According to optPBE-vdW, Ni2Si2Zr [I4/mmm] has a volume of 14.0 Å³/atom. Experiment gives it a volume of 13.61 Å³/atom (diffraction).

According to HSE06, CuDyOTe [P4/nmm] has a largest spin moment on one atom of 4.917 μB.

According to PET-OMat-S (machine-learned potential), Bi2Eu2Sr [P-3m1] has a volume of 39.4 Å³/atom.

According to r²SCAN, MnP-type PdSi [Pnma] has a formation energy of -0.52 eV/atom. In the lab, it shows a formation enthalpy of -54 kJ/mol.